CaIrGa₃ in I4mm by DFT-PBEsol (remark: without LO-TO splitting) -> highest zone-center phonon 243 cm⁻¹
Li2CaI4 in C2/m by DFT-PBEsol (remark: without LO-TO splitting) -> highest zone-center phonon 316 cm⁻¹
Sr₂Ti₂AsSbOF₂ in I4mm by DFT-PBEsol (remark: without LO-TO splitting) -> highest zone-center phonon 520 cm⁻¹
LaZn₂GaGe in Imm2 by PET-MAD-S 1.6 (machine-learned potential) (remark: without LO-TO splitting) -> highest zone-center phonon 213 cm⁻¹
Ir₂BiO₆ in P-31m by SevenNet-0 (machine-learned potential) (remark: not the ground state; without LO-TO splitting) -> highest zone-center phonon 546 cm⁻¹
CoNi₅ in Cmmm by SevenNet-0 (machine-learned potential) (remark: without LO-TO splitting) -> highest zone-center phonon 302 cm⁻¹
CsPtF₆ in R-3m by PET-MAD-S 1.6 (machine-learned potential) (remark: without LO-TO splitting) -> highest zone-center phonon 625 cm⁻¹; vs experiment: CsPtF6 (R-3): highest zone-centre phonon = 636 cm⁻¹ (Raman)
Sc₆BiSe₃ in P2₁/m by DFT-PBEsol (remark: without LO-TO splitting) -> highest zone-center phonon 299 cm⁻¹
K2NaSbO4 in I-4 by DFT-PBEsol (remark: without LO-TO splitting) -> highest zone-center phonon 698 cm⁻¹
CaPtPdIn in F-43m by MACE-MPA-0 (machine-learned potential) (remark: without LO-TO splitting) -> highest zone-center phonon 208 cm⁻¹
W₂RuNi₂Si₄ in P3m1 by DFT-PBEsol (remark: without LO-TO splitting) -> highest zone-center phonon 355 cm⁻¹
Sn₂Si₃C₂Ge₃ in I-4m2 by MACE-MPA-0 (machine-learned potential) (remark: doubtful: it relaxed to a cell whose proportions differ from the given one's by over 8%; without LO-TO splitting) -> highest zone-center phonon 521 cm⁻¹
CsVSSe₂ in P-1 by PET-OMat-S (machine-learned potential) (remark: without LO-TO splitting) -> highest zone-center phonon 433 cm⁻¹
InAlSe₃ in R3m by rVV10 (remark: without LO-TO splitting) -> highest zone-center phonon 397 cm⁻¹
Co₄NiCu₂ in R-3m by DFT-PBEsol (remark: without LO-TO splitting) -> highest zone-center phonon 296 cm⁻¹
Ti₅Ru₃ in P4/mmm by PET-MAD-S 1.6 (machine-learned potential) (remark: without LO-TO splitting) -> highest zone-center phonon 333 cm⁻¹
MnFe₂Ni₃ in C2/m by DFT-PBEsol (remark: doubtful; without LO-TO splitting) -> highest zone-center phonon 297 cm⁻¹
Sc₂Se₃ (scandium(III) selenide) in P-3m1 by PET-OMAD-S+D3(BJ) (machine-learned potential) (remark: without LO-TO splitting) -> highest zone-center phonon 299 cm⁻¹
La8AgCu2 in C2/m by PET-MAD-S 1.6 (machine-learned potential) (remark: without LO-TO splitting) -> highest zone-center phonon 139 cm⁻¹
LaAu₂Zn₂ in I4/mmm by PET-MAD-S 1.6 (machine-learned potential) (remark: without LO-TO splitting) -> highest zone-center phonon 155 cm⁻¹
TiW₂Mn in F-43m by DFT-r2SCAN (remark: without LO-TO splitting) -> highest zone-center phonon 296 cm⁻¹
Ba₂Cu₄Zn₅ in C2/m by DFT-PBEsol (remark: without LO-TO splitting) -> highest zone-center phonon 250 cm⁻¹
MnPd₁₀ in C2/m by DFT-PBEsol (remark: without LO-TO splitting) -> highest zone-center phonon 214 cm⁻¹
CoPtCu in I4mm by DFT-PBEsol (remark: without LO-TO splitting) -> highest zone-center phonon 262 cm⁻¹
RbLiGeF6 in P312 by SevenNet-l3i5 (machine-learned potential) (remark: without LO-TO splitting) -> highest zone-center phonon 565 cm⁻¹
Au₃Ag₈ in C2/m by DFT-PBEsol (remark: without LO-TO splitting) -> highest zone-center phonon 166 cm⁻¹
Cr₄AlGeC₂ in P-6m2 by DFT-PBEsol (remark: without LO-TO splitting) -> highest zone-center phonon 693 cm⁻¹
MgLaCu₂Al in I-4m2 by DFT-PBEsol (remark: without LO-TO splitting) -> highest zone-center phonon 297 cm⁻¹
Hf₃Se₂ in I4/mmm by rVV10 (remark: without LO-TO splitting) -> highest zone-center phonon 185 cm⁻¹
ordered MgSe₀.₅Te₀.₅ in R-3m by DFT-PBEsol (remark: without LO-TO splitting) -> highest zone-center phonon 303 cm⁻¹
CdAt₂ in P-3m1 by rev-vdW-DF2 (remark: without LO-TO splitting) -> highest zone-center phonon 117 cm⁻¹
Rb2AsOF5 in I4mm by SevenNet-0 (machine-learned potential) (remark: without LO-TO splitting) -> highest zone-center phonon 836 cm⁻¹